DFT results

* TaVWN3 [No. 38], uniaxially strained by +2.4% along [001]: PBEsol V/N 9.9 Å^3/atom
* CaIn [No. 221]: PBEsol V/N 27.3 Å^3/atom
* cubic HfO2: PBE V/N 10.9 Å^3/atom; vs experiment: volume = 11.15 Å³/atom (diffraction)
* TiHfCN [No. 160], uniaxially strained by +1% along [11-20]: PBE V/N 11.1 Å^3/atom
* FeB-type TiSi [No. 62], -1.2% (100) biaxial strain: PBE V/N 14.7 Å^3/atom
* LiBiZr2O6 [No. 123]: PBE V/N 14.1 Å^3/atom
* SiO2 [P6222]: LDA V/N 13.4 Å^3/atom; vs experiment: volume = 13.23 Å³/atom (diffraction)
* HfZrO4 [Pc], -0.8% biaxial strain in the (001) plane: PET-OMAD-S (machine-learned potential) V/N 10.9 Å^3/atom
* SnMoS4 [No. 74]: MACE-MPA-0 (machine-learned potential) V/N 22.2 Å^3/atom
* δ1-MoN, +1.6% (0001) biaxial strain: PET-MAD-S 1.6 (machine-learned potential) V/N 10.3 Å^3/atom; vs experiment: unstrained MoN (P63mc): volume = 10.01 Å³/atom (diffraction)
* Al2Ir [P4/mmm]: r2SCAN V/N 16.9 Å^3/atom
* NaCrTeS4 [P2/m], -1.5% uniaxial strain along [010]: SevenNet-0 (machine-learned potential) V/N 23.5 Å^3/atom
* FeCo3B4 [No. 6], uniaxially strained by +1.5% along [001]: PET-OMat-S (machine-learned potential) V/N 7.8 Å^3/atom
* InAl3N4 [No. 156]: SevenNet-0 (machine-learned potential) V/N 11.9 Å^3/atom
* Ge3Si [No. 156], -0.75% (0001) biaxial strain: GFN1-xTB (tight binding) V/N 23.5 Å^3/atom
* CaGaGeH [No. 156]: PBE V/N 18.1 Å^3/atom; vs experiment: volume = 17.90 Å³/atom (diffraction)
* Ca2ZrVO6 [P4/mmm]: PBEsol V/N 12.3 Å^3/atom
* Ru2Cl3Br3 [No. 38], uniaxially strained by +1% along [100]: rev-vdW-DF2 V/N 24.3 Å^3/atom
* YHg [No. 221]: r2SCAN V/N 25.5 Å^3/atom; vs experiment: volume = 24.92 Å³/atom (diffraction)
* hP12-WB2 [No. 194]: PET-OMat-S (machine-learned potential) V/N 9.2 Å^3/atom; vs experiment: volume = 8.91 Å³/atom (diffraction)
* Li6PAs [No. 187], +3% (10-10) biaxial strain: SCAN V/N 16.1 Å^3/atom
* Pb2ZrSnO6 [P4/mmm]: PBEsol V/N 13.9 Å^3/atom
* BiSbS3 [No. 160]: rev-vdW-DF2 V/N 25.2 Å^3/atom
* BaSr2Hf3O9 [No. 123]: r2SCAN V/N 14.0 Å^3/atom
* TiTaMo6 [No. 123], under 3 GPa pressure: PET-MAD-S 1.6 (machine-learned potential) V/N 15.7 Å^3/atom
* tetragonal LiInO2, +1.2% (001) biaxial strain: RPBE V/N 12.0 Å^3/atom
* SnF2 [No. 136]: PBE V/N 19.7 Å^3/atom; vs experiment: SnF2 (P212121): volume = 18.11 Å³/atom (diffraction)
* HfTiVN3 [P3m1], +0.8% biaxial strain in the (11-20) plane: PBE (remark: doubtful) V/N 10.2 Å^3/atom
* Fe2S3 [No. 167], uniaxially strained by +3% along [0001]: PBE V/N 14.0 Å^3/atom
* Ca3BAsO3 [P63/mmc]: PBE V/N 17.2 Å^3/atom
* Ca2HgSb [Fm-3m], +3% biaxial strain in the (111) plane: PET-OMat-S (machine-learned potential) V/N 29.4 Å^3/atom
* NaHF2 [No. 166]: r2SCAN V/N 11.4 Å^3/atom; vs experiment: volume = 11.98 Å³/atom (diffraction)